DFT results

Formula; Symmetry; Theory; Atomic volume [Å3/atom]; lab value
orthorhombic AuSnSb; Pbca; PBEsol; 24.7; -
monoclinic HfZrTi2O8; P2; SevenNet-0 (machine-learned potential); 10.8; -
triclinic CsKScInO4; P-1; SevenNet-l3i5 (machine-learned potential); 15.9; -
monoclinic Hf2TiVTe8; C2/m; rev-vdW-DF2; 27.7; -
tetragonal ordered Mg0.2Hg0.8O; I4/m; MACE-MPA-0 (machine-learned potential); 14.6; -
SnSi8C; Cm; PET-MAD-S 1.6 (machine-learned potential); 19.0; -
orthorhombic ordered Sn0.25Si0.25Ge0.5; Imm2; PBEsol; 24.7; -
tetragonal ordered PtSe0.5S0.5; P4/mmm; SevenNet-l3i5 (machine-learned potential); 17.6; -
rhombohedral Rb3Ag3As2; R-3m; WC; 29.0; -
tetragonal SrMg4Ag2; P42/mnm; r2SCAN; 23.7; -
tetragonal Y5Au4Al; P4/mmm; r2SCAN; 23.2; -
ZnAl3; C2/m; PBEsol; 15.7; -
Sn2SiSe2S2; Cm; r2SCAN; 28.9; -
orthorhombic PdCu2Si; Fmmm; PET-OMat-S (machine-learned potential); 12.9; -
orthorhombic BaSrAu3; Amm2; PET-OMAD-S (machine-learned potential); 27.9; -
CdZn5Se4S2; P31m; Stillinger-Weber (force field); 22.6; -
C15 EuPt2; -; r2SCAN; 19.3; volume = 18.59 Å³/atom (diffraction)
orthorhombic Ca2CuAu; Cmmm; SevenNet-0 (machine-learned potential); 23.3; -
Ti2Ir2SiGe; Pmn21; SevenNet-l3i5 (machine-learned potential); 15.2; -
monoclinic Al2Ga4SeS5; Cm; r²SCAN+D3(BJ); 22.1; -
monoclinic Hf2TiMoC2N2; C2; PBEsol; 10.9; -
rhombohedral YGaO3; R-3c; SCAN+rVV10; 10.9; -
orthorhombic KAgF2; Pmma; PBEsol; 16.1; -
orthorhombic Co3Cu2Al8; Cmmm; PBEsol; 14.0; -
rhombohedral Ba2PbNb2O8; R-3m; PBEsol; 16.7; -
Bi5SbS4Te5; Cm; PET-OMat-S+D3(BJ) (machine-learned potential); 29.9; -
triclinic TiTa4Mo; P-1; PET-OMat-S (machine-learned potential); 17.6; -
rhombohedral Ba2La2CoTe2O12; R-3; MACE-MPA-0 (machine-learned potential); 14.2; -
monoclinic La2PtGa; P21/m; PBEsol; 25.6; -
orthorhombic CsIO3; Pmn21; SevenNet-0 (machine-learned potential); 21.8; CsIO3 (R3m): volume = 20.37 Å³/atom (296 K, diffraction)
monoclinic Ni2CuTe6; C2/m; HSE06+D3(BJ); 21.2; -
orthorhombic Cu4In4SeS7; Imm2; PBEsol; 21.2; -